Calculated properties

Formula  Space group  Method  Computed band gap Eg [eV]  expt.
Hg2PaF6  P-31m  DFT-r2SCAN  0.00  -
LaIrGe3  I4mm  DFT-r2SCAN  0.00  band gap = 0 eV (a metal, no gap)
MnSn2O6  P42/mnm, no. 136  r2SCAN+U  1.32  -
K3TlCo2F9  P-3m1, no. 164  DFT-HSE06  0.98  -
C8H6N2O3  P21/c, no. 14  DFT-HSE06  2.81  -
AuAsTe4  C2/m, no. 12  DFT-HSE06  0.00  -
RbLiSnSb2  I-4m2  DFT-HSE06  0.12  -
ReN2  P21/c, no. 14  DFT-HSE06  0.17  -
CdBeS2  P-4m2, no. 115  DFT-HSE06  3.23  -
GeV4Te4S4  F-43m, no. 216  DFT-HSE06  0.27  -
La8Au2Si  C2/m, no. 12  DFT-r2SCAN  0.00  -
RbAgCO3  Ibca  DFT-r2SCAN  2.75  -